Calculated properties

PbSSe2Sn2 [P3m1], Bi substituting for Sn (Bi_{Sn}) (next to 3 S and 3 Se), 25% Bi by DFT (r2SCAN) → lattice constant a 4.228 Å, unit-cell parameter c 10.64 Å, average distance from the dopant site to its 6 nearest neighbors 2.946 Å, volumetric strain based on volume per atom 1.475 %
AlO4Ta [Cmmm] by DFT (r2SCAN) → lattice constant a 6.384 Å, lattice parameter b 6.492 Å, unit-cell parameter c 2.991 Å
InSb [Cmcm], Cd substituting for In (Cd_{In}) (next to 6 Sb), 1 in 12 by DFT-PBE → lattice constant a 6.128 Å, lattice parameter b 6.189 Å, unit-cell parameter c 18.61 Å, average distance from the dopant site to its 6 nearest neighbors 3.158 Å, volumetric strain based on volume per atom -0.285 %
ordered W0.5Mo0.5Te2 [Cm] by PBE+D3(BJ) → lattice constant a 13.87 Å, lattice parameter b 3.509 Å, unit-cell parameter c 6.079 Å, D_calc 8.966 g/cm3, mean distance to the closest neighbouring atom 2.718 Å, cell angle beta (conventional cell) 98.41 °
ordered PbSe0.5Te0.5 [P1] by DFT (r2SCAN) → lattice constant a 4.495 Å, lattice parameter b 7.786 Å, unit-cell parameter c 11.89 Å
ordered Si0.5Ge0.5 [P3m1], P substituting for Ge (P_{Ge}), 1 in 18 by DFT (r2SCAN) → lattice constant a 3.908 Å, unit-cell parameter c 6.391 Å, average distance from the dopant site to its 4 nearest neighbors 2.351 Å, volumetric strain based on volume per atom -0.794 %
MgTiTa2O8 [P2], Ru substituting for Ta (6-fold site), 1 in 4 by DFT-PBEsol → lattice constant a 4.618 Å, lattice parameter b 5.626 Å, unit-cell parameter c 4.995 Å, average distance from the dopant site to its 6 nearest neighbors 1.950 Å, volumetric strain based on volume per atom -1.047 %
GaAl5N3P3 [Cm] by DFT-PBEsol → lattice constant a 12.55 Å, lattice parameter b 3.478 Å, unit-cell parameter c 8.507 Å
As2Fe2LiZn [Pmma] by DFT-PBEsol → lattice constant a 5.433 Å, lattice parameter b 5.432 Å, unit-cell parameter c 5.670 Å, D_calc 6.626 g/cm3, mean distance to the closest neighbouring atom 2.400 Å, min. internuclear distance 2.329 Å
ordered Sb2Se1.5Te1.5 [P1] by PBE+D3(BJ) → lattice constant a 4.148 Å, lattice parameter b 7.163 Å, unit-cell parameter c 10.08 Å, D_calc 6.320 g/cm3, mean distance to the closest neighbouring atom 2.879 Å, average distance between Se and its 3 nearest neighbours 2.820 Å
aktashite (As4Cu6Hg3S12) by DFT-PBE → lattice constant a 13.95 Å, unit-cell parameter c 9.459 Å; vs observed: a = 13.73, c = 9.329 Å (diffraction)
ordered Si0.5Ge0.5O2 [C2221] by DFT-PBEsol → lattice constant a 7.042 Å, lattice parameter b 7.046 Å, unit-cell parameter c 6.996 Å, D_calc 3.151 g/cm3, mean distance to the closest neighbouring atom 1.660 Å, min. internuclear distance 1.640 Å
Cs2F6Hf [P-3m1] by DFT-PBE → lattice constant a 6.477 Å, unit-cell parameter c 5.151 Å, D_calc 4.954 g/cm3, mean distance to the closest neighbouring atom 2.277 Å, average distance between Cs and its 12 nearest neighbours 3.290 Å; vs observed: a = 6.39, c = 5 Å (hexagonal, powder, X-ray diffraction card)
zircon-type YAsO4 [I41/amd] by DFT-PBEsol → lattice constant a 7.082 Å, unit-cell parameter c 6.304 Å; vs observed: a = 7.039, c = 6.272 Å (chernovite, single crystal)
ordered Ge0.25Sn0.75O2 [Immm] by DFT (r2SCAN) → lattice constant a 6.254 Å, lattice parameter b 6.617 Å, unit-cell parameter c 6.634 Å
Na2Se, (110)-oriented film, about 10 Å thick by DFT-PBE → lattice constant a 4.835 Å, lattice parameter b 6.837 Å, mean distance to the closest neighbouring atom 2.894 Å, thickness t measured between outermost atomic centres 7.103 Å